Simulation summary

Calculations on LuBiO4 in C2/c, #15 with M06-SX yield a calculated band gap Eg of 2.75 eV.
Calculations on Zn2GaNO2 in Cmc21 with PBE0 (remark: without LO-TO splitting) yield a highest Γ-point phonon frequency of 731 cm^-1.
With GGA-PBEsol, we obtain for HgSnBi2 in I-42d a cell volume per atom of 37.8 Å³/atom.
With r²SCAN, we obtain for Zn4SeTe3 in P-4m2, #115 a formation enthalpy of -0.62 eV per atom.
With DFT-LDA, we obtain for SrCaAuSb in I-4m2, #119 a cell volume per atom of 26.4 Å³/atom.
Calculations on WMoIrCo in Pmmm, #47 (-1.2% biaxial strain in the (001) plane) with r²SCAN yield a cell volume per atom of 13.7 Å³/atom.
Calculations on Sr3As2 in P-3m1, #164 with PET-MAD-S 1.6 (machine-learned potential) (remark: doubtful: it relaxed to a cell whose proportions differ from the given one's by over 8%) yield an elastic stiffness c44 of 30.07 GPa, a Poisson's ratio (Hill) of 0.291, a polycrystalline longitudinal elastic wave velocity vl of 3.532 km s⁻¹, a shear sound speed (polycrystalline) of 1.916 km s⁻¹ and a Debye temperature ΘD from the average sound velocity of 197.1 K.
With HSE, we obtain for Nb6PtAl in Pm-3, #200 a density of states within about 0.2 eV of the Fermi energy of 1.144 states/eV per atom.
Calculations on D03 Fe3Ga with r²SCAN (remark: doubtful) yield a cell volume per atom of 12.3 Å³/atom. When Fe3Ga (Pm-3m) is measured, the volume is 12.45 Å³/atom (diffraction).
Calculations on O1-NiO2 in P-3m1, #164 (+3% shear strain between [11-20] and [0001]) with LDA+U (remark: doubtful: it relaxed to a cell whose proportions differ from the given one's by over 8%) yield a softest optical mode frequency at q = 0 (negative if unstable) of 550.6 cm^-1.
Calculations on Hf3TaC4 in Pmmm with r2SCAN-L yield a density of states within about 0.2 eV of the Fermi energy of 0.185 states/eV per atom.
With r²SCAN, we obtain for Sr2Ir2SnSi in P4mm, #99 a density of states within about 0.4 eV of the Fermi energy of 0.490 states/eV per atom and a highest zone-center phonon frequency of the computed cell of 353.1 cm^-1.
Calculations on Co6Zn3SnPb2 in Immm, #71 with GGA-PBEsol yield a net magnetization of 0.14 μB per atom.
With r²SCAN, we obtain for CdZn4Te5 in P3m1, #156 (+2% biaxial strain in the (0001) plane) (remark: without LO-TO splitting) a highest Γ-point phonon frequency of 196 cm^-1.
Calculations on Ag3InGa2O6 in C2/m, #12 with OFR2 yield a formation enthalpy of -1.27 eV per atom.
With HSE, we obtain for GaTlF6 in R-3, #148 a cell volume per atom of 14.4 Å³/atom.